DFT results

A La atom occupying a Ti lattice site in rutile (titania) (25% La) was studied in r²SCAN50 (remark: doubtful), where its calculated largest gap near EF equals 6.780 eV. Measurements on undoped TiO2 (rutile, P42/mnm) find a band gap of 3.05 eV (crystalline). A Bi atom occupying a Ga lattice site in tetragonal AGS (1 in 8) was studied in mBEEF, where its calculated largest gap near EF equals 1.661 eV and its calculated gap between the highest occupied and lowest unoccupied levels equals 1.661 eV. Experimentally, undoped AgGaS2 (I-42d) has a band gap of 2.65 eV. Within DSH, a neutral native Ga interstitial in GaBP2 [No. 26] (32-atom cell) is found to have a calculated largest gap near EF of 0.527 eV, a calculated gap between the highest occupied and lowest unoccupied levels of 0.527 eV, a net magnetic moment of the simulation cell (spin only) of 1 μB and a largest local spin magnetic moment μ_spin of 0.092 μB. A W atom occupying a Cd lattice site in cadmium telluride (1 in 16) was studied in CAM-B3LYP (remark: doubtful), where its calculated largest gap near EF equals 2.252 eV. As measured, undoped CdTe (cubic, F-43m) has a band gap of 1.45 eV. A Hf atom occupying a Pb lattice site (6-fold site) in minium (lead tetroxide) (1 in 12) was studied in DFT-r2SCAN, where its calculated largest gap near EF equals 1.598 eV and its calculated gap between the highest occupied and lowest unoccupied levels equals 1.598 eV. As measured, undoped Pb3O4 (red lead, P42/mbc) has a band gap of 2.14 eV. A P atom occupying a S lattice site in LiAgAl2S4 (lithium silver aluminum sulfide) [No. 82] (1 in 16) was studied in DFT-HSE06, where its calculated largest gap near EF equals 2.092 eV, its calculated gap between the highest occupied and lowest unoccupied levels equals 1.366 eV, its net magnetic moment of the simulation cell (spin only) equals 1 μB and its largest local spin magnetic moment μ_spin equals 0.385 μB. Within DD-RSH-CAM, Mg2Zn4S3Se3 [No. 8] is found to have a calculated largest gap near EF of 3.424 eV and a calculated gap between the highest occupied and lowest unoccupied levels of 3.424 eV. Within TPSSh, Hf3N4 [C2/m] is found to have a calculated largest gap near EF of 1.648 eV and a calculated gap between the highest occupied and lowest unoccupied levels of 1.648 eV. When Hf3N4 (I-43d) is measured, the band gap is 2.05 eV (soft X-ray absorption and emission spectroscopy). Within DFT-HSE06, Zn2HfO4 (zinc hafnium oxide) [No. 12] is found to have a calculated largest gap near EF of 4.548 eV and a calculated gap between the highest occupied and lowest unoccupied levels of 4.548 eV. A neutral native In interstitial in ordered Sc0.25In0.5Al0.25N [No. 38] (32-atom cell) was studied in SCAN, where its calculated largest gap near EF equals 1.117 eV and its calculated gap between the highest occupied and lowest unoccupied levels equals 0.000 eV. TiP2O6F2 [P-3] was studied in r²SCANh, where its calculated largest gap near EF equals 4.582 eV and its calculated gap between the highest occupied and lowest unoccupied levels equals 4.582 eV. Within DFT-HSE06, a N atom occupying an O lattice site in Na2TlPO4 [No. 121] (1 in 16) is found to have a calculated largest gap near EF of 2.228 eV, a calculated gap between the highest occupied and lowest unoccupied levels of 1.639 eV, a net magnetic moment of the simulation cell (spin only) of 1 μB and a largest local spin magnetic moment μ_spin of 0.475 μB. Within DFT-HSE06, SrSbO2Cl [No. 63] is found to have a calculated largest gap near EF of 4.191 eV and a calculated gap between the highest occupied and lowest unoccupied levels of 4.191 eV. Within DFT-HSE06, InGaN2 [Pm] is found to have a calculated largest gap near EF of 1.323 eV and a calculated gap between the highest occupied and lowest unoccupied levels of 1.323 eV. Experiment gives In0.5Ga0.5N (alloy, wurtzite, P63mc) a band gap of 1.75 eV (film, 295 K, optical absorption). Within DFT-r2SCAN, a W atom occupying a Mo lattice site in MoInF6 (molybdenum indium fluoride) [No. 148] (1 in 4) (remark: doubtful: it relaxed to a cell whose proportions differ from the given one's by over 8%) is found to have a calculated largest gap near EF of 1.064 eV and a calculated gap between the highest occupied and lowest unoccupied levels of 1.064 eV. Within DFT-r2SCAN, a Ta atom occupying a Zr lattice site in Rb2Ag2ZrS2Se2 [No. 5] (1 in 4) is found to have a calculated largest gap near EF of 2.129 eV and a calculated gap between the highest occupied and lowest unoccupied levels of 0.000 eV. A neutral Sr vacancy defect in Sr3Ga3Ge2TaO14 [No. 150] (46-atom cell) was studied in r²SCAN+D3(BJ)-ATM, where its calculated largest gap near EF equals 3.788 eV and its calculated gap between the highest occupied and lowest unoccupied levels equals 0.110 eV. S substituting for N (site 2 of 2) in orthorhombic BeSiN2 [Pna21] (1 in 32) was studied in DFT-r2SCAN (remark: doubtful: the cell isn't fully relaxed), where its calculated largest gap near EF equals 3.525 eV and its calculated gap between the highest occupied and lowest unoccupied levels equals 1.663 eV. Neutral antisite Ge on the Sn sublattice (site 1 of 2) in ordered Sn0.75Ge0.25O2 [No. 71] (24-atom cell) was studied in DFT-HSE06, where its calculated largest gap near EF equals 2.401 eV and its calculated gap between the highest occupied and lowest unoccupied levels equals 2.401 eV. Within r²SCAN+D3(BJ), Bi4Sb2Se3Te6 [No. 156] is found to have a calculated largest gap near EF of 0.516 eV and a calculated gap between the highest occupied and lowest unoccupied levels of 0.516 eV. Within DD-RSH-CAM, Cd6SSe2Te3 [No. 25] is found to have a calculated largest gap near EF of 1.617 eV and a calculated gap between the highest occupied and lowest unoccupied levels of 1.617 eV. Within TM, a neutral Hg vacancy defect (site 2 of 3) in ordered Hg0.6Zn0.4Se [No. 8] (30-atom cell) is found to have a calculated largest gap near EF of 0.359 eV and a calculated gap between the highest occupied and lowest unoccupied levels of 0.000 eV. Within HSEsol, a neutral N vacancy in YInAl2N4 [I-4] (40-atom cell) is found to have a calculated largest gap near EF of 1.304 eV, a calculated gap between the highest occupied and lowest unoccupied levels of 0.756 eV, a net magnetic moment of the simulation cell (spin only) of 1 μB and a largest local spin magnetic moment μ_spin of 0.055 μB. Within DFT-HSE06, a neutral native Ga interstitial in silver gallium telluride [No. 115] (32-atom cell) is found to have a calculated largest gap near EF of 0.479 eV and a calculated gap between the highest occupied and lowest unoccupied levels of 0.000 eV. When undoped AgGaTe2 (chalcopyrite, I-42d) is measured, the band gap is 1.32 eV (direct). A Bi atom occupying a Sb lattice site in Mg2InSbN4 [No. 31] (1 in 4) was studied in MS1, where its calculated largest gap near EF equals 1.181 eV and its calculated gap between the highest occupied and lowest unoccupied levels equals 1.181 eV. Within DFT-HSE06, a neutral Al vacancy defect (site 2 of 3) in ordered Ga0.25Al0.75N [No. 2] (32-atom cell) (remark: doubtful: the moment doesn't fit the electron count, so bands are partly filled on this k-mesh) is found to have a calculated largest gap near EF of 2.952 eV, a calculated gap between the highest occupied and lowest unoccupied levels of 0.000 eV, a net magnetic moment of the simulation cell (spin only) of 0.778 μB and a largest local spin magnetic moment μ_spin of 0.374 μB. Measurements on Ga0.25Al0.75N (alloy, wurtzite, P63mc) find a band gap of 5.25 eV (film, 300 K, deep-UV photoluminescence). Within optB88-vdW+U, Ba2ZrPdO6 (barium zirconium palladium oxide) [No. 225] is found to have a calculated largest gap near EF of 1.157 eV and a calculated gap between the highest occupied and lowest unoccupied levels of 1.157 eV. melilite-type Ca2CoSi2O7 was studied in DFT-HSE06, where its calculated largest gap near EF equals 4.325 eV, its calculated gap between the highest occupied and lowest unoccupied levels equals 4.325 eV and its largest local spin magnetic moment μ_spin equals 2.595 μB. As measured, it has an ordered moment of 3.1 μB (melilite (averaged tetragonal structure), single crystal, for Co, 2 K, single-crystal neutron diffraction). Within HSE12, a sheet of ScInS3 is found to have a calculated largest gap near EF of 3.382 eV and a calculated gap between the highest occupied and lowest unoccupied levels of 3.382 eV. Within HSE06+D3(BJ), neutral antisite Mo on the Te sublattice (site 3 of 3) in ordered W0.75Mo0.25S1.25Te0.75 [No. 8] (24-atom cell) (remark: doubtful) is found to have a calculated largest gap near EF of 0.592 eV. Within DFT-HSE06, neutral antisite Cu on the S sublattice in Cu2ZrSSeTe [No. 2] (24-atom cell) (remark: doubtful: the run may have ended in a false, metastable or unconverged electronic or spin state) is found to have a calculated largest gap near EF of 0.448 eV, a calculated gap between the highest occupied and lowest unoccupied levels of 0.000 eV, a net magnetic moment of the simulation cell (spin only) of 0.250 μB and a largest local spin magnetic moment μ_spin of 0.057 μB. Within DFT-HSE06, neutral He at an interstitial site in vanadia [No. 9] (28-atom cell) (remark: doubtful: the cells may differ in a second way, such as a distortion that only some of them made, so their differences needn't come from the stated change) is found to have a calculated largest gap near EF of 2.860 eV and a calculated gap between the highest occupied and lowest unoccupied levels of 2.860 eV. Experiment gives undoped V2O5 (orthorhombic, Pmmn) an optical gap of 2.2 eV (single crystal, optical absorption edge).